rVV10 run on CsCu2I3 in Cmcm finished: calculated direct band gap = 1.57 eV
DFT-r2SCAN run on NaCl-type barium monoselenide finished: volume per atom = 37.1 Å^3/atom [observed: volume 35.94 Å³/atom (diffraction)]
DFT-HSE06 run on Ba5In4Te4S7 in Imm2, geometry optimized at the r²SCAN+rVV10 level finished: calculated E_g = 2.05 eV [observed: band gap 2.13 eV (optical absorption edge)]
r²SCANh run on KFeO2 (potassium monoferrite) in Pbca finished: calculated direct band gap = 4.19 eV